Calculated properties

Bi4Te3SSe2 in Pm, -2% uniaxial strain along [001]; PBE+D3(BJ); volume 30.2 Å³ per atom
1T-TiS2 in P-3m1, +1% biaxial strain in the (0001) plane; rev-vdW-DF2; volume 18.8 Å³ per atom [lab value: unstrained TiS2 (P-3m1): volume = 18.96 Å³/atom (diffraction)]
LaRbOSe in Pmm2; GGA-PBEsol; elastic Debye temperature 170.6 K
VGe3 in Pm-3n, +2.4% uniaxial strain along [111]; DFT-LDA; density of states within about 0.2 eV of the Fermi level 0.680 states/eV per atom; spin polarisation near the Fermi level -26.17 %; largest spin moment on one atom 1.216 μB
AlScCu2O4 in P-3m1; GGA-PBE; mean electron mass 0.59 electron masses
ZrBa4O6 in R-3c; GGA-PBEsol; volume 18.0 Å³ per atom
ZrWO5 in Pm, +2% biaxial strain in the (001) plane; GGA-PBEsol; hole mass (harmonic mean over directions) 2.111 m_e; energy relative to the unstrained cell 9.624 meV/atom; mean in-plane stress, positive in tension 5.853 GPa
GaAlSb2 in R3m; GGA-PBEsol; elastic Debye temperature 266.6 K
zinc blende InP in F-43m, +0.5% biaxial strain in the (001) plane; PBEsol+D3(BJ) (remark: without LO-TO splitting); top optical phonon 309 cm⁻¹ [lab value: unstrained InP (zinc blende, F-43m): highest zone-centre phonon = 302 cm⁻¹ (confocal micro-Raman)]
cristobalite-type BPO4; GGA-PBEsol; elastic constant C33 158.8 GPa; elastic constant C44 61.22 GPa; Poisson's ratio (Hill average) 0.109; longitudinal speed of sound in a polycrystal 7.029 km/s; transverse speed of sound in a polycrystal 4.656 km/s; elastic Debye temperature 688.4 K
NiAu2Fe in P4/mmm; DFT-LDA (remark: not the ground state; doubtful: it includes the strain energy of another functional's geometry); energy of formation 0.20 eV per atom
CoPtPd2Si4 in Pm, +2% uniaxial strain along [010]; GGA-PBE; density of states within about 0.2 eV of the Fermi level 0.281 states/eV per atom
HfSiC2 in P3m1, +2% uniaxial strain along [0001]; GGA-PBEsol; hole mass (harmonic mean over directions) 0.578 m_e; energy relative to the unstrained cell 2.532 meV/atom; uniaxial stress, positive in tension 3.320 GPa
WRu2Al in Fm-3m, on the lattice of NbRu2Al; BLYP; calculated band gap 0.00 eV
Fe2TaTi in Fm-3m; EAM (force field); longitudinal speed of sound in a polycrystal 4.854 km/s; transverse speed of sound in a polycrystal 2.342 km/s; elastic Debye temperature 326.8 K
Ba2PbTiO6 in Fm-3m; SevenNet-l3i5+D3(BJ) (machine-learned potential) (remark: without LO-TO splitting); top optical phonon 709 cm⁻¹